First-principles data

[HSE06] antiferrodistortive STO, +1.5% biaxial strain in the (110) plane: average volume per atom = 12.1 Å^3/atom; vs lab value: unstrained SrTiO3 (I4/mcm): volume 11.84 Å³/atom (diffraction)
[RPA@r²SCAN] CsAuF₄ (cesium tetrafluoroaurate) (P4/mmm): heat of formation = -1.57 eV per atom
[vdW-DF-C09] VAu₃ (Pm3̄m): maximum atom-resolved spin moment = 2.776 μB
[HSE06] SnPbTi₂O₆ (Amm2): calculated E_gap = 2.63 eV
[AM05] USeAs (P4/nmm): density of states N(E) averaged over approximately E_F ± 0.2 eV = 2.019 states/eV per atom, spin polarization near E_F = 82.09 %, maximum atom-resolved spin moment = 2.112 μB; vs lab value: ordered moment 1.5 μB (ZrSiS type, for U)
[HSE06] TlCdSbBr₆ (P312): average volume per atom = 37.2 Å^3/atom
[r2SCAN] CaAuBi (P6₃/mmc), at 4 GPa: cell length a = 4.731 Å, c = 7.823 Å, D_calc = 9.769 g/cm³, average nearest-neighbor distance = 2.941 Å, shortest Ca–neighbor distance in the first coordination shell = 3.359 Å, d_max from Ca to its first coordination shell = 3.359 Å
[PBEsol] HfZrO2Se2 (Pmm2), at 4 GPa (remark: without LO-TO splitting): highest Γ-point phonon frequency = 523 cm-1
[SevenNet-0 (machine-learned potential)] Li₆PO₅I (F4̄3m): heat of formation = -2.11 eV per atom
[HSE06] InS (indium monosulfide) (Pnnm), +1.5% uniaxial strain along [001]: calculated direct gap E_g,dir = 2.612 eV, orientationally averaged effective hole mass (harmonic average) = 0.683 mₑ, E(ε) − E(0) = 1.211 meV per atom, applied uniaxial stress (σ > 0 for tension) = 0.996 GPa; vs lab value: unstrained InS (orthorhombic, Pnnm): smallest direct gap 2.58 eV (single crystal, 10 K, optical absorption)
[PBEsol] Ba₃Ag₃Cd₂GaGe₆ (F222): heat of formation = -0.41 eV per atom
[HSE06@PBE] CdZnTe₂ (R3m), -2% biaxial strain in the (0001) plane: calculated E_gap = 1.59 eV
[SCAN+rVV10] YTaN₂ (P6₃/mmc): density of states N(E) averaged over approximately E_F ± 0.4 eV = 0.033 states/eV per atom
[HSE06+BSE] Sr₂LuSbO₆ (C2/m): optical reflectivity at a wavelength of 589 nm = 10.73 %, refractive index at 589 nm = 1.974
[HSE12] Ba₂EuSb₂ (P3̄m1): net magnetic moment μ = 1.40 μ_B/atom
[mTASK] LaYO3 (R-3), R-3 order with 61% unlike pairs (remark: doubtful: a label or description may not fit the structure that was computed): calculated E_gap = 6.18 eV
[PET-OMat-S (machine-learned potential)] stannite Cu2CdSiTe4 (I-42m), -1.2% biaxial strain in the (110) plane: average volume per atom = 28.3 Å^3/atom
[HSE06] KAgC2 (P42/mmc): onset of the high-absorption region (α ≥ 10/μm) = 4.226 eV, optical reflectivity at a wavelength of 589 nm = 8.061 %, refractive index at 589 nm = 1.793, optical constant k at λ = 589 nm = 0.000, refractive index at 193 nm = 1.385, optical constant k at λ = 193 nm = 0.590
[PBEsol] hexagonal Fe₃Ge, +1.2% uniaxial strain along [0001]: average volume per atom = 11.7 Å^3/atom; vs lab value: unstrained Fe3Ge (P63/mmc): volume 12.21 Å³/atom (diffraction)
[AM05] Y₂ScInN₄ (I4̄m2): onset of the high-absorption region (α ≥ 10/μm) = 1.730 eV, optical reflectivity at a wavelength of 589 nm = 33.33 %, refractive index at 589 nm = 3.603, optical constant k at λ = 589 nm = 0.655, refractive index at 193 nm = 2.111, optical constant k at λ = 193 nm = 1.774
[PBEsol] PtPd (Pmmn): density of states N(E) averaged over approximately E_F ± 0.2 eV = 1.925 states/eV per atom, avg. Fermi velocity v_F = 2.725 10⁵ m/s, G_VRH = 64.48 GPa, VRH Young's modulus = 178.0 GPa, polycrystalline Poisson's ratio ν (Hill average) = 0.380, aggregate compressional wave velocity V_P = 4.432 km/s
[r2SCAN] Ti3Mo5 (P4/mmm): heat of formation = -0.12 eV per atom
[HSE06] La₂NiSe₄ (Fmmm): calculated E_gap = 1.27 eV
[SevenNet-0 (machine-learned potential)] NaMnAs2 (I4/mmm), at 1.5 GPa: average volume per atom = 18.8 Å^3/atom